Computed values

Cu3Ga [Pm-3m, #221]; PET-OMAD-S (machine-learned potential); volume: 12.0 Å³ per atom
Sc3Au2Zn3 [P-62m, #189]; GGA-PBEsol; volume: 18.4 Å³ per atom
Mg6NiPtPd4 [I4/mmm, #139], -1.6% [001] uniaxial strain; r²SCAN (remark: without LO-TO splitting); top optical phonon: 325 cm⁻¹
Lu2PdAg [P4/mmm], on the lattice of Sc2PdAg; r²SCAN; mean distance to the nearest neighbour: 2.888 Å; mean distance from the Lu site to its 14 nearest neighbours: 3.099 Å
HfPdAgAl [F-43m, #216], at 20 GPa; SevenNet-0 (machine-learned potential) (remark: without LO-TO splitting); top optical phonon: 287 cm⁻¹
SrCaAsBr [R3m, #160]; GGA-PBEsol (remark: without LO-TO splitting); top optical phonon: 205 cm⁻¹
NbCu2Pt [P4/mmm, #123], keeping the NbRu2Pt lattice; HSE; density of states within about 0.2 eV of the Fermi level: 0.861 states/eV per atom; mean Fermi velocity: 3.804 10⁵ m/s
calcium hexafluoroplumbate [Fm-3m, #225], at 6 GPa; HISS; calculated smallest direct gap: 7.688 eV
MgAl2TiO6 [R3, #146]; r²SCAN; energy of formation: -3.23 eV per atom
palladinite (palladium(II) oxide); r²SCAN; elastic constant C44: 26.18 GPa; Poisson's ratio (Hill average): 0.406; longitudinal speed of sound in a polycrystal: 5.316 km/s; transverse speed of sound in a polycrystal: 2.117 km/s; elastic Debye temperature: 307.4 K
YAu2As2 [P-3m1, #164]; PET-OMat-S (machine-learned potential); energy of formation: -0.54 eV per atom
HgZn2S3 [R3m, #160]; Stillinger-Weber (force field); volume: 21.5 Å³ per atom
Mg4ZnGa [I422, #97]; AM05; energy of formation: -0.08 eV per atom
AgZn2AlSeS3 [Cm, #8]; r²SCAN; highest zone-centre vibration of the computed cell: 439.2 cm⁻¹; energy of mixing from AgZn2AlSe4 and AgZn2AlS4 in the I-42m structure: 4.361 meV/atom
barium orthostannate [Pbam, #55]; HSE12 (remark: without LO-TO splitting); top optical phonon: 605 cm⁻¹
CdZnSSe [P3m1], -0.8% biaxial strain in the (0001) plane; SCAN0; calculated smallest direct gap: 3.111 eV [measured: Cd0.5Zn0.5S0.5Se0.5 (wurtzite, P63mc): band gap = 2.43 eV (film, 300 K, optical transmission)]
Zr3Mo3N4 [R32, #155]; GGA-PBEsol; energy of formation: -1.02 eV per atom
IrSiTe [P2_1/c, #14]; B1WC; calculated smallest direct gap: 1.998 eV
Y3Au2In [P4/mmm, #123], biaxially strained by -1% in the (100) plane; MS-B86bl; volume: 24.1 Å³ per atom
ZnSc2O [R3m, #160], keeping the MgSc2O lattice; HSE; density of states within about 0.2 eV of the Fermi level: 0.593 states/eV per atom; mean Fermi velocity: 3.289 10⁵ m/s
MoP2 [C2/m]; PET-OMAD-S (machine-learned potential) (remark: without LO-TO splitting); top optical phonon: 455 cm⁻¹
AgAlTe2 [Pmn21]; PET-OMat-S (machine-learned potential); lowest optical phonon at the zone centre (negative if imaginary): 21.74 cm⁻¹
In3Ga3S3Te2Se [P31m, #157]; SevenNet-0+D3(BJ) (machine-learned potential); energy of formation: -0.45 eV per atom
CsAgH3 [I4/mmm]; r²SCAN; elastic constant C13: 10.85 GPa; elastic constant C33: 21.90 GPa; elastic constant C44: 10.72 GPa; Poisson's ratio (Hill average): 0.261; longitudinal speed of sound in a polycrystal: 2.320 km/s; transverse speed of sound in a polycrystal: 1.320 km/s